First-principles data

As1 N1 Sc2 [P4/mmm] by LDA -> density of states within about 0.4 eV of the Fermi level 0.102 states/eV per atom
Al1 Ru1 Ta1 [I4mm] by PBEsol -> volume 15.0 Å³/atom
Hf2 In1 N1 [P6₃/mmc], +2% isotropic strain within the (112̄0) plane by PBEsol -> density of states within about 0.2 eV of the Fermi level 0.362 states/eV per atom, energy relative to the unstrained cell 12.60 meV/atom, mean in-plane stress, positive in tension 5.918 GPa
HfTiVSi6 [Cm] by PBEsol -> lowest optical phonon at the zone centre (negative if imaginary) 91.75 cm⁻¹, electron-phonon coupling constant λ 0.574, electrons' mean free path at 300 K 5.036 nm
Br6 Pd1 Ra1 [R3̄m] by HSE06 -> calculated band gap 1.20 eV
C1 Ge3 Pb1 Si3 [Pmm2], +1.2% isotropic strain within the (100) plane by r2SCAN -> density of states within about 0.2 eV of the Fermi level 0.012 states/eV per atom, energy relative to the unstrained cell 3.511 meV/atom, mean in-plane stress, positive in tension 2.251 GPa
C1 N4 Ta2 W3 [P6̄m2] by r2SCAN -> volume 10.6 Å³/atom
Sc1 Sr1 Te4 Y1 [P2/m] by GW (G₀W₀@r2SCAN) -> calculated band gap 1.71 eV
Co1 H6 Sc1 [R3̄m] by r2SCAN0 -> calculated band gap 2.32 eV
Ir2 La1 Zr2 [I4/mmm] by TM -> density of states within about 0.2 eV of the Fermi level 0.766 states/eV per atom
Bi2 Cr1 In1 O6 [R3] by r2SCAN+rVV10 -> largest spin moment on one atom 2.557 μB
Fr2BaSrF6 [Fm-3m], -1% biaxial strain in the (111) plane by PBEsol -> energy relative to the unstrained cell 0.674 meV/atom, mean in-plane stress, positive in tension -0.459 GPa
SiO2 [Cc], +1.6% biaxial strain in the (010) plane by PBEsol -> volume 15.9 Å³/atom [expt.: unstrained SiO2 (Cc): volume = 14.74 Å³/atom (diffraction)]
Mg2Ga2PN [Imma] by AM05 -> calculated band gap 0.00 eV
CrB-type TiB by r2SCAN -> lattice constant a 3.284 Å, lattice constant b 8.478 Å, lattice constant c 3.050 Å, density 4.590 g/cm³, mean distance to the nearest neighbour 2.087 Å [expt.: TiB (Pnma): density = 4.57 g/cm³]
Cd1 Mg1 S1 Se2 Zn1 [Cc], [010] axis strained uniaxially by +1.5% by HSE06 -> calculated smallest direct gap 2.639 eV
ordered Ti₄FeZn₀.₅Cd₀.₅ [I4/mmm] by PET-OMat-S (machine-learned potential) -> lowest optical phonon at the zone centre (negative if imaginary) 100.6 cm⁻¹
In1 Li3 [Fm3̄m], P = 3 GPa by LDA (remark: without LO-TO splitting) -> highest zone-center phonon 410 cm-1
Al3 Ga4 P7 [R3m] by PBEsol -> elastic constant C13 43.25 GPa, elastic constant C33 171.0 GPa, elastic constant C44 43.82 GPa, Poisson's ratio (Hill average) 0.257, Vickers hardness (empirical estimate) 7.500 GPa, longitudinal speed of sound in a polycrystal 6.711 km/s
Ge1 Ti2 [I4/mmm] by BEEF-vdW -> resistivity times mean free path, ρλ (in the basal plane) 29.03 10⁻¹⁶ Ω m², resistivity times mean free path, ρλ (along c) 14.79 10⁻¹⁶ Ω m²
Ca1 Cl4 In2 [C2/m] by r2SCAN+rVV10 -> volume 29.9 Å³/atom
RbGaGeCl6 [P312] by PBEsol -> formation energy -1.25 eV/atom
MgZn3Sn4As8 [P1] by LDA (remark: doubtful: it includes the strain energy of another functional's geometry) -> formation energy -0.15 eV/atom
chalcopyrite-type ZnSiP₂, P = 10 GPa by MACE-MPA-0 (machine-learned potential) -> volume 17.9 Å³/atom
Ag5 Ba2 Bi1 S1 Se5 [Cm] by PBEsol -> electron effective mass 0.50 m_e
S2 Se6 Sn2 W1 Zr1 [C2/m] by PBEsol -> volume 24.5 Å³/atom
ordered MgHf₀.₅Zr₁.₅In₃ [I4mm] by PBEsol -> lowest optical phonon at the zone centre (negative if imaginary) 47.04 cm⁻¹
Ir1 Sr2 Zn1 [Cm] by r2SCAN -> volume 32.7 Å³/atom
TlScF6 [R-3], +3.6% uniaxial strain along [0001] by r2SCAN -> density 5.014 g/cm³, mean distance to the nearest neighbour 2.041 Å, shortest distance from F to its first shell of neighbours 2.022 Å, longest distance from F to its first shell of neighbours 2.169 Å
FeB-type ZrGe by v2-sregTM -> calculated band gap 0.00 eV [expt.: band gap = 0 eV (metallic, no gap)]
InGa2P3 [Cmc21], -2.4% biaxial strain in the (100) plane by HSE06 -> calculated band gap 1.81 eV
ordered In₀.₅Al₀.₅Se [C2/c] by rev-vdW-DF2 (remark: doubtful: the gap is so narrow that the bands may be crossed or inverted) -> calculated band gap 0.13 eV